[DD-r2SCANH with spin-orbit coupling] Y2ZrO5 (No. 63): calculated bandgap = 7.01 eV
[r2SCAN] WRh6Sn (No. 123), (113) face: electron work function = 4.66 eV
[r2SCAN] Mg3Al14O24 (No. 8): ΔEf = -3.26 eV/atom
[r2SCAN+rVV10] Pd3Bi2S2 (No. 199): mass density = 9.17 g/cm3, energy above the convex hull of competing phases = 0 meV atom⁻¹, cohesive energy of the solid = 3.89 eV/atom, N(EF) = 0.22 per eV per atom
[r2SCAN] CdGe2O5 (No. 2): modulus of elasticity in shear = 64 GPa, tensile modulus = 167 GPa
[HSE06] La2NBr2F (No. 72): calculated bandgap = 3.64 eV
[r2SCAN] ScAlGe (No. 63): ΔEf = -0.64 eV/atom
[HSE06] Y2CSe (R-3m): calculated minimum direct band gap = 0.77 eV, calculated Eg (with SOC) = 0.22 eV
[r2SCAN+U with the gap of HSE06] Zn2Ti3O8 (P63mc): min. wavelength for anomalous dispersion (negative β2) in a waveguide = 653 nm
[r2SCAN+rVV10] LaIrAs (No. 109): magnetic moment = 0.00 μB/atom
[r2SCAN+rVV10] MgBeSn2P4 (No. 82), (121) face: surface energy σ = 1.00 J/m^2
[r2SCAN] 8H hexagonal perovskite Ba2CrTaO6: ΔEf = -3.13 eV/atom
[Boltzmann equation in r2SCAN, with Mg's mass set to 60] pyrite-type MgSe2, temperature: 300, mass of: Mg, mass: 60.0: κl,avg (300 K, BTE, r2SCAN, mass of one element modified) = 4.60 W/(m·K), phonon thermal conductivity κph in the highest-κ direction at 300 K, from the Boltzmann equation with r2SCAN and a modified mass for one element = 4.60 W/(m·K), lattice thermal conductivity along the least conductive direction at 300 K (BTE, r2SCAN, one element's atomic mass modified) = 4.60 W/(m·K), lattice thermal conductivity anisotropy κ_max/κ_min at 300 K with one element's mass changed (BTE, r2SCAN) = 1.00, κ_lat (avg., isotopically pure, 300 K, r2SCAN-BTE, mass of one element modified) = 4.75 W/(m·K), average phonon linewidth-to-frequency ratio at 300 K from the r2SCAN Boltzmann transport equation with the mass of one element modified = 1.78 %
[r2SCAN] C54 TiSi2: ρ(300 K) for 8 nm × 8 nm wire (r2SCAN, SOC-corrected where applicable) = 22.4 μΩ cm, Drude momentum relaxation time of electrons at 300 K in r2SCAN, with any spin-orbit coupling correction included = 15.5 fs, electron-phonon resistivity at 77 K in the Ziman approximation = 0.73 μΩ cm, Drude plasma frequency from r2SCAN, SOC-corrected where applicable = 5.32 eV, phonon-limited TCR at 300 K (r2SCAN, including any SOC correction) = 0.424 % per K, ratio of worst-direction to best-direction resistivity in r2SCAN, after any SOC correction = 1.13
[r2SCAN+DMFT at 600 K with a fixed double counting, paramagnetic, with an assumed rate for phonons] CoNiGa2 (No. 123) (remark: with mostly assumed scattering): electrical resistivity at 600 K from dynamical mean-field theory = 31 μΩ cm
[r2SCAN+rVV10] Cu2Ga2Te3Se (C2), (110) surface: surface energy σ = 0.55 J/m^2
[r2SCAN] Sm2CdSb4 (No. 115), (112) face: electron work function = 4.51 eV
[r2SCAN+rVV10] RbCu4Se3 (No. 123): bulk modulus B = 49 GPa
[r2SCAN] Sr2MgWO6 (I4/m), (100) surface: surface energy σ = 1.23 J/m^2
[HISS] spinel ZnGa2O4 (No. 227): calculated electronic band gap at the HISS level = 5.47 eV, calculated Eg^dir − Eg (HISS) = 0.23 eV
[r2SCAN] CdAsP (No. 24): maximum directional lattice thermal conductivity at 300 K from the Boltzmann transport equation with r2SCAN = 5.56 W/(m·K)
[r2SCAN+rVV10] Sr3Ag6Sn5 (No. 71): ΔEf = -0.40 eV/atom
[r2SCAN] ordered Hf0.75Zr0.25O2 (No. 1): ΔEf = -3.77 eV/atom
[r2SCAN+rVV10] hexagonal GaTe (P63/mmc): average volume per atom = 30.4 Å³ per atom; vs measured: GaTe (C2/m): volume 29.94 Å³/atom (diffraction)
[a fit to the RPA's screening (on r2SCAN's bands)] Y2BeAlBO7 (No. 4): inverse screening length = 1.46 Å⁻¹
[r2SCAN] Zr6Sn2O (No. 128), (101) face: surface energy σ = 1.36 J/m^2
[MPB, on r2SCAN+rVV10 with the gap of HSE06] AgMg2InSe4 (No. 8): minimum center-to-center spacing of two waveguides at a wavelength of 1550 nm = 1685 nm
[r2SCAN] BiSc3(BO3)4 (R3): ΔEf = -2.95 eV/atom
[r2SCAN] Ac6IrO12 (No. 148), (11-20) face: surface energy σ = 0.88 J/m^2
[derived from displacements and Berry phases for the dielectric response (r2SCAN+U)] Ba9Ca3La4Fe8O30 (No. 1): average frequency ω_avg of the polar lattice vibrations = 104 1/cm
[r2SCAN+U] Cu3SiO4 (No. 121): average volume per atom = 11.1 Å³ per atom
[r2SCAN] SrGe2 (P-3m1), (11-22) surface: surface energy σ = 0.62 J/m^2